{"formula": "SrCa3O4", "sg": "Pm-3m", "xc": "r²SCAN", "density [g/cm³]": 3.834, "mean distance to the nearest neighbour [Å]": 2.451, "lattice constant a [Å]": 4.901, "mean distance from Sr to its 6 nearest neighbours [Å]": 2.451, "mean distance from Ca to its 6 nearest neighbours [Å]": 2.451}
{"formula": "Cl6 Cs1 La1 Na2", "sg": "R3", "xc": "r²SCAN", "density [g/cm³]": 2.865, "mean distance to the nearest neighbour [Å]": 2.839, "lattice constant a [Å]": 7.340, "lattice constant c [Å]": 19.77, "mean distance from the Cl site to its 3 nearest neighbours [Å]": 2.819}
{"formula": "Al1 Ba1 Sc1", "sg": "I4/mmm", "xc": "r²SCAN", "density [g/cm³]": 3.513, "mean distance to the nearest neighbour [Å]": 3.136, "lattice constant a [Å]": 5.008, "lattice constant c [Å]": 15.78, "mean distance from the Sc site to its 4 nearest neighbours [Å]": 2.918}
{"formula": "B1 C1 K1", "sg": "P63/mmc", "xc": "r²SCAN", "density [g/cm³]": 2.964, "mean distance to the nearest neighbour [Å]": 2.052, "lattice constant a [Å]": 2.857, "lattice constant c [Å]": 9.815, "mean distance from the K site to its 18 nearest neighbours [Å]": 2.923}
{"formula": "O3 Sc2", "sg": "C2/m", "xc": "r²SCAN", "density [g/cm³]": 3.809, "mean distance to the nearest neighbour [Å]": 2.032, "lattice constant b [Å]": 3.152, "lattice constant c [Å]": 6.754, "β of the conventional cell [°]": 107.2, "mean distance from the Sc site to its first shell of neighbours [Å]": 2.103, "lab value": "O3 Sc2 (cubic, Ia-3): density 3.864 g/cm³ (298 K)"}
{"formula": "O2 Y1", "sg": "C2/m", "xc": "GGA-PBEsol", "density [g/cm³]": 5.297, "mean distance to the nearest neighbour [Å]": 1.980, "lattice constant a [Å]": 6.705, "lattice constant b [Å]": 3.718, "lattice constant c [Å]": 6.120, "β of the conventional cell [°]": 96.42}
{"formula": "Ag1 Ti1 Zr1", "sg": "P4/mmm", "xc": "r²SCAN", "density [g/cm³]": 7.132, "mean distance to the nearest neighbour [Å]": 2.928, "lattice constant a [Å]": 3.121, "lattice constant c [Å]": 11.80, "mean distance from the Ag site to its first shell of neighbours [Å]": 2.991}
{"formula": "Cl3 O1 W1", "sg": "Cmcm", "xc": "r²SCAN+rVV10", "density [g/cm³]": 4.602, "mean distance to the nearest neighbour [Å]": 2.153, "lattice constant b [Å]": 6.072, "lattice constant c [Å]": 6.046, "mean distance from Cl to its nearest neighbour [Å]": 2.349}
{"formula": "Nb3C2", "sg": "P-3m1", "xc": "r²SCAN", "density [g/cm³]": 7.684, "mean distance to the nearest neighbour [Å]": 2.174, "lattice constant a [Å]": 3.165, "lattice constant c [Å]": 7.539, "mean distance from the Nb site to its first shell of neighbours [Å]": 2.207}
{"formula": "NiAs-type AlAs", "sg": "P63/mmc", "xc": "r²SCAN", "density [g/cm³]": 4.680, "mean distance to the nearest neighbour [Å]": 2.625, "lattice constant a [Å]": 3.751, "lattice constant c [Å]": 5.934, "shortest distance from Al to another atom [Å]": 2.625, "lab value": "AlAs (F-43m): density 3.73 g/cm³ (300 K)"}
{"formula": "Ag1 Ga2 Pt2", "sg": "P-3m1", "xc": "r²SCAN", "density [g/cm³]": 12.34, "mean distance to the nearest neighbour [Å]": 2.528, "lattice constant a [Å]": 4.361, "lattice constant c [Å]": 5.208, "mean distance from the Ag site to its 6 nearest neighbours [Å]": 2.730}
{"formula": "hexagonal Na3Sb", "sg": "P63/mmc", "xc": "GGA-PBEsol", "density [g/cm³]": 2.754, "mean distance to the nearest neighbour [Å]": 3.101, "lattice constant a [Å]": 5.306, "lattice constant c [Å]": 9.435, "mean distance from the Na site to its first shell of neighbours [Å]": 3.369, "lab value": "density 2.67 g/cm³ (hexagonal, calculated density), a = 5.366 Å"}
{"formula": "Zr4P2Se3S", "sg": "Pm", "xc": "r²SCAN+D3(BJ)", "density [g/cm³]": 5.272, "mean distance to the nearest neighbour [Å]": 2.628, "lattice constant a [Å]": 6.433, "lattice constant b [Å]": 3.716, "lattice constant c [Å]": 9.413, "β of the conventional cell [°]": 103.1}
{"formula": "F1 K3 Te1", "sg": "Pm-3m", "xc": "r²SCAN", "density [g/cm³]": 3.017, "mean distance to the nearest neighbour [Å]": 2.846, "lattice constant a [Å]": 5.256, "mean distance from the K site to its 2 nearest neighbours [Å]": 2.628, "lab value": "a = 5.255 Å (powder X-ray diffraction)"}
{"formula": "InAl2P2N", "sg": "Imm2", "xc": "r²SCAN", "density [g/cm³]": 3.710, "mean distance to the nearest neighbour [Å]": 2.098, "lattice constant a [Å]": 3.770, "lattice constant b [Å]": 11.06, "lattice constant c [Å]": 5.254, "mean distance from the N site to its 4 nearest neighbours [Å]": 2.068}
{"formula": "Ga1 O4 Ta1", "sg": "C2/m", "xc": "r²SCAN", "density [g/cm³]": 7.008, "mean distance to the nearest neighbour [Å]": 1.888, "lattice constant a [Å]": 12.49, "lattice constant b [Å]": 3.803, "lattice constant c [Å]": 6.598, "β of the conventional cell [°]": 107.9}